First-principles data

Experiment gives MgO (Fm-3m) a volume of 9.28 Å³/atom (77 K, diffraction). At the DFT (LDA) level, rock-salt MgO shows an atomic volume of 9 A^3/atom.
At the MACE-MPA-0 (machine-learned potential) level, Si3Ge2Sn (P3m1) shows an atomic volume of 24 A^3/atom.
At the DFT (LDA) level, SnCdS2 (R-3m) shows an atomic volume of 21 A^3/atom.
At the DFT (LDA) level, Ga7N2P5 (R3m) (+1% biaxial strain in the (0001) plane) shows an atomic volume of 18 A^3/atom.
According to DFT (PBE), cubic InLaLi<sub>2</sub> (Fm-3m) has an atomic volume of 23 A^3/atom.
Experiment gives InN (P63mc) a volume of 15.39 Å³/atom (diffraction). According to PBE+D3, wurtzite InN has an atomic volume of 16 A^3/atom.
According to DFT (LDA), trigonal Cd<sub>3</sub>SeTe<sub>2</sub> (P3m1) (at p = 4.5 GPa) has an atomic volume of 29 A^3/atom.
At the DFT (PBEsol) level, In3Ga2Sb5 (R3m) (-1.5% biaxial strain in the (0001) plane) shows an atomic volume of 32 A^3/atom.
At the DFT (PBE) level, Hf3N2 (R3m) (-0.8% biaxial strain in the (10-10) plane) shows an atomic volume of 14 A^3/atom.
At the PET-OMat-S (machine-learned potential) level, orthorhombic ordered NiGe<sub>0.5</sub>Si<sub>0.5</sub> (Pmn2<sub>1</sub>) (under uniaxial strain of +1.5% in the [100] direction) shows an atomic volume of 13 A^3/atom.
In the lab, Ag (Fm-3m) shows a volume of 16.87 Å³/atom (diffraction). At the DFT (LDA) level, bcc Ag shows an atomic volume of 16 A^3/atom.
At the MEAM (force field) level, MnFeNi (P3m1) shows an atomic volume of 12 A^3/atom.
At the DFT (PBEsol) level, cubic Li3Bi (Fm-3m) shows an atomic volume of 18 A^3/atom.
In experiments on ZnTe (F-43m), the volume is 28.22 Å³/atom (diffraction). At the DFT (PBE) level, cubic ZnTe (F-43m) shows an atomic volume of 29 A^3/atom.
Measurements on unstrained Mo2N (I41/amd) find a volume of 11.76 Å³/atom (diffraction). At the DFT (PBEsol) level, beta-Mo<sub>2</sub>N (biaxially strained by +1.5% in the (001) plane) shows an atomic volume of 12 A^3/atom.
Experimentally, unstrained Cs3Sb2Br9 (P-3m1) has a volume of 37.80 Å³/atom (diffraction). According to DFT (r2SCAN), trigonal Cs3Sb2Br9 (P-3m1) (+2% uniaxial strain along [1-100]) has an atomic volume of 39 A^3/atom.
At the DFT (PBEsol) level, BaMgAs (I4/mmm) (remark: doubtful: it relaxed to a cell whose proportions differ from the given one's by over 8%) shows an atomic volume of 28 A^3/atom.
At the r²SCAN+rVV10 level, monoclinic PdN<sub>6</sub>H<sub>12</sub>O<sub>4</sub> (C2/m) (biaxially strained by +3.6% in the (001) plane) shows an atomic volume of 9 A^3/atom.
Experiment gives unstrained GaAs (F-43m) a volume of 22.59 Å³/atom (diffraction). At the GFN1-xTB (tight binding) level, zinc-blende GaAs (under uniaxial strain of -3% in the [111] direction) shows an atomic volume of 24 A^3/atom.
According to DFT (PBEsol), orthorhombic Co<sub>5</sub>Ir<sub>3</sub> (Fmm2) (biaxially strained by -1.2% in the (100) plane) has an atomic volume of 12 A^3/atom.
According to DFT (PBE), monoclinic SnPdAg<sub>2</sub> (Pm) (biaxially strained by -1% in the (100) plane) has an atomic volume of 18 A^3/atom.
In experiments on SnAgLi2 (F-43m), the volume is 17.58 Å³/atom (diffraction). At the DFT (PBEsol) level, cubic SnAgLi<sub>2</sub> (F-43m) shows an atomic volume of 17 A^3/atom.
At the PET-MAD-S 1.6 (machine-learned potential) level, monoclinic ordered ZnSn<sub>0.5</sub>Ge<sub>0.5</sub>O<sub>3</sub> (C2/m) (under uniaxial strain of +2% in the [001] direction) shows an atomic volume of 11 A^3/atom.
At the DFT (r2SCAN) level, TiNbO4 (I-4m2) shows an atomic volume of 12 A^3/atom.
In experiments on MgTe2 (Pa-3), the volume is 28.89 Å³/atom (diffraction). At the DFT (PBEsol) level, pyrite-type MgTe<sub>2</sub> shows an atomic volume of 29 A^3/atom.
According to DFT (PBEsol), orthorhombic Sn<sub>5</sub>PbCa<sub>2</sub> (Pmmm) has an atomic volume of 26 A^3/atom.
When ZnAu (Pm-3m) at ambient pressure is measured, the volume is 15.48 Å³/atom (diffraction). According to PET-OMat-S (machine-learned potential), B2 ZnAu (Pm-3m) (at p = 8 GPa) has an atomic volume of 15 A^3/atom.
At the PET-OMAD-S (machine-learned potential) level, rhombohedral ordered In<sub>0.5</sub>Ga<sub>1.5</sub>O<sub>3</sub> (R3) shows an atomic volume of 10 A^3/atom.
According to MACE-MPA-0 (machine-learned potential), orthorhombic InSc<sub>2</sub>YN<sub>4</sub> (Pmmm) (biaxially strained by +2% in the (100) plane) has an atomic volume of 13 A^3/atom.
At the DFT (PBE) level, orthorhombic PbCs<sub>2</sub>O<sub>3</sub> (Cmc2<sub>1</sub>) shows an atomic volume of 24 A^3/atom.
According to Stillinger-Weber (force field), orthorhombic Zn<sub>3</sub>SSe<sub>2</sub> (Cmc2<sub>1</sub>) (biaxially strained by -4.5% in the (100) plane) has an atomic volume of 21 A^3/atom.
At the vdW-DF level, TlInS3 (R3m) (+2% biaxial strain in the (0001) plane) shows an atomic volume of 26 A^3/atom.